| formula | symmetry | system | functional | volume [A^3/atom] | observed |
|---|---|---|---|---|---|
| lithium calcium magnesium oxide Li₂Ca₂Mg₂O₅ | #164 | - | MACE-MPA-0 (machine-learned potential) | 11.0 | - |
| As₂I₂SbTa | #156 | at 4 GPa | PBE+D3(BJ) | 24.4 | - |
| ordered Sr₀.₅Ca₀.₅CO₃ | #26 | +1.5% biaxial strain in the (001) plane | r²SCAN | 12.5 | unstrained Sr0.5Ca0.5CO3 (Pmc21): volume 12.24 Å³/atom (diffraction) |
| tin cobalt oxide SnCo₃O₄ | #156 | - | GGA-PBEsol | 12.5 | - |
| Al₂GaNP₂ | #156 | at 4.5 GPa | GGA-PBE | 16.9 | - |
| Mn4SeTe3 | P4mm | +0.5% biaxial strain in the (001) plane | rev-vdW-DF2 | 25.0 | - |
| B3 BeS | - | - | MACE-MPA-0 (machine-learned potential) | 14.4 | - |
| Fe5Pd | P-3m1 | - | MACE-MPA-0 (machine-learned potential) | 12.8 | - |
| zinc telluride ZnTe | #181 | - | GGA-PBEsol | 25.1 | ZnTe (F-43m): volume 28.22 Å³/atom (diffraction) |
| TiTaGeSi3 | C222 | -4.5% biaxial strain in the (010) plane | PET-OMat-S (machine-learned potential) | 14.0 | - |
| Sn5S4Se | Immm | - | MACE-MPA-0 (machine-learned potential) | 25.7 | - |
| PbRu2HfO6 | P4/mmm | - | MACE-MPA-0 (machine-learned potential) | 12.2 | - |
| ordered Zn₀.₅Cd₀.₅S₀.₅Se₀.₅ | #6 | -2% uniaxial strain along [010] | PET-OMAD-S+D3(BJ) (machine-learned potential) | 22.6 | - |
| Zn2PtGa | F-43m | - | r²SCAN | 14.5 | - |
| ordered ZnSe₀.₅Te₀.₅ | #156 | - | WC | 25.1 | - |
| titanium hafnium niobium oxide TiHf₂NbO₈ | #3 | - | GGA-PBEsol | 13.0 | - |
| LaY2LuO6 | Cm | +1.5% biaxial strain in the (100) plane | MACE-MPA-0 (machine-learned potential) | 14.8 | - |
| hafnium niobium nitride Hf₂NbN₃ | #164 | +4.5% uniaxial strain along [0001] | GGA-PBEsol | 11.2 | - |
| hcp Mg | P63/mmc | - | PET-MAD-S 1.6 (machine-learned potential) | 22.8 | volume 23.79 Å³/atom (diffraction) |
| ordered Cd₀.₅Hg₀.₅InAlO₄ | #6 | -1.6% biaxial strain in the (001) plane | GGA-PBE | 12.6 | - |
| ScTlSe2 | R-3m | - | GGA-PBE | 26.8 | - |
| cadmium tin oxide CdSnO₂ | #99 | at 1.5 GPa | PBE+D3(BJ) | 16.3 | - |
| As₂CuIn₃Se₂ | #115 | +3% uniaxial strain along [110] | GGA-PBEsol | 26.3 | - |
| wurtzite CdSe | P63mc | - | Stillinger-Weber (force field) | 27.7 | volume 28.05 Å³/atom (diffraction) |
| Ga3PNSb | Imm2 | - | PBE+D4 | 19.4 | - |
| Cl₂CuF₂Lu | #99 | - | r2SCAN+rVV10 | 16.7 | - |
| La2BAlO6 | P4/mmm | - | GGA-PBEsol | 10.0 | - |
| rutile SnO2 | P42/mnm | -3% uniaxial strain along [001] | GGA-PBE | 12.5 | unstrained SnO2 (P42/mnm): volume 11.97 Å³/atom (diffraction) |
| lead tin ruthenium oxide Pb₂SnRuO₆ | #123 | - | GGA-PBEsol | 12.8 | - |
| hcp Sc | P63/mmc | at 3 GPa | GGA-PBE | 23.4 | Sc (P63/mmc) at ambient pressure: volume 25.00 Å³/atom (diffraction) |
| tin zinc oxide SnZnO₂ | #8 | at 12 GPa | DFT-LDA | 12.5 | - |
| Hg₃S₅SeZn₃ | #156 | - | Stillinger-Weber (force field) | 22.8 | - |